{"compound": "C5N4", "space_group": "R3c", "system": "at 2 GPa", "method": "r2SCAN+D3(BJ)", "lowest zone-center optical phonon frequency (negative if imaginary) [1/cm]": 76.09}
{"compound": "LaSb2O4Cl", "space_group": "P4/mmm", "method": "r²SCAN", "lowest zone-center optical phonon frequency (negative if imaginary) [1/cm]": 51.51}
{"compound": "cubic BaZrO3", "system": "+2% uniaxial strain along [001], other dimensions held", "measured": "unstrained BaZrO3 (Pm-3m): electronic permittivity = 4", "method": "GGA-PBEsol", "lowest zone-center optical phonon frequency (negative if imaginary) [1/cm]": 51.18, "⟨ε∞⟩": 4.935, "direction-averaged n(0)": 2.222, "ne − no": -0.008}
{"compound": "WSTe", "space_group": "F-43m", "system": "on the lattice of SnSTe", "method": "GGA-PBEsol", "lowest zone-center optical phonon frequency (negative if imaginary) [1/cm]": -43.54}
{"compound": "AlSb", "space_group": "P4_2/mnm", "system": "-0.5% uniaxial strain along [110]", "measured": "AlSb (F-43m): thermal conductivity = 60 W/(m K) (298 K, undoped); unstrained AlSb (F-43m): thermal conductivity = 56 W/(m K) (300 K); unstrained AlSb (sphalerite, F-43m): thermal conductivity = 60 W/(m K) (300 K)", "method": "r²SCAN", "lowest zone-center optical phonon frequency (negative if imaginary) [1/cm]": 20.20, "directionally averaged lattice thermal conductivity κL at room temperature [W m⁻¹ K⁻¹]": 19.43, "κL (⊥ c, 300 K) [W m⁻¹ K⁻¹]": 16.79, "lattice thermal conductivity in the c direction at room temperature [W m⁻¹ K⁻¹]": 24.72, "average κL at room temperature (isotopically pure) [W m⁻¹ K⁻¹]": 19.81}
{"compound": "TiNbZn2", "space_group": "P4/mmm", "system": "+2% uniaxial strain along [100], other dimensions held", "method": "GGA-PBEsol", "lowest zone-center optical phonon frequency (negative if imaginary) [1/cm]": 143.3}
{"compound": "La2YSn", "space_group": "P4/mmm", "method": "GGA-PBEsol", "lowest zone-center optical phonon frequency (negative if imaginary) [1/cm]": 63.44, "phonon-limited basal-plane resistivity at room temperature [μΩ-cm]": 80.01, "phonon-limited electrical resistivity ρc at room temperature [μΩ-cm]": 73.80, "λ": 0.882, "electron mean free path (EMFP) at room temperature [nm]": 1.989}
{"compound": "Al2NP", "space_group": "R3m", "method": "r²SCAN", "lowest zone-center optical phonon frequency (negative if imaginary) [1/cm]": 160.0}
{"compound": "Sc3Pd2Ni", "space_group": "P4/mmm", "method": "GGA-PBEsol", "lowest zone-center optical phonon frequency (negative if imaginary) [1/cm]": 79.08, "phonon-limited basal-plane resistivity at room temperature [μΩ-cm]": 10.97, "phonon-limited electrical resistivity ρc at room temperature [μΩ-cm]": 11.89, "λ": 0.322, "electron mean free path (EMFP) at room temperature [nm]": 7.751}
{"compound": "Cu2ZnGeS2Te2", "space_group": "Fmm2", "system": "at 4 GPa", "method": "r²SCAN", "lowest zone-center optical phonon frequency (negative if imaginary) [1/cm]": 50.68}
{"compound": "Ag2ZnGa", "space_group": "I-4m2", "method": "MACE-MPA-0 (machine-learned potential)", "lowest zone-center optical phonon frequency (negative if imaginary) [1/cm]": 72.58}
{"compound": "wurtzite BAs", "space_group": "P6_3mc", "measured": "BAs (F-43m): thermal conductivity = 1320 W/(m K) (295 K); BAs (zincblende, F-43m): thermal conductivity = 1000 W/(m K) (single crystal, grown by chemical vapor transport), thermal conductivity = 1300 W/(m K) (single crystal, 298 K)", "method": "r²SCAN", "lowest zone-center optical phonon frequency (negative if imaginary) [1/cm]": 138.9, "directionally averaged lattice thermal conductivity κL at room temperature [W m⁻¹ K⁻¹]": 1069, "κL (⊥ c, 300 K) [W m⁻¹ K⁻¹]": 1155, "lattice thermal conductivity in the c direction at room temperature [W m⁻¹ K⁻¹]": 898.6, "average κL at room temperature (isotopically pure) [W m⁻¹ K⁻¹]": 1234}
{"compound": "LaScGa2", "space_group": "P4/mmm", "system": "+0.5% uniaxial strain along [001]", "method": "HISS", "lowest zone-center optical phonon frequency (negative if imaginary) [1/cm]": 86.03}
{"compound": "FrK2F3", "space_group": "P-3m1", "system": "+1.2% uniaxial strain along [0001]", "method": "r²SCAN", "lowest zone-center optical phonon frequency (negative if imaginary) [1/cm]": 51.75, "⟨ε∞⟩": 2.175, "direction-averaged n(0)": 1.475, "ne − no": -0.031}
{"compound": "scrutinyite (PbO2)", "system": "-0.5% uniaxial strain along [100]", "method": "r²SCAN", "lowest zone-center optical phonon frequency (negative if imaginary) [1/cm]": 82.70}
{"compound": "Sr2PdAg", "space_group": "R3m", "method": "GGA-PBEsol", "lowest zone-center optical phonon frequency (negative if imaginary) [1/cm]": 66.54}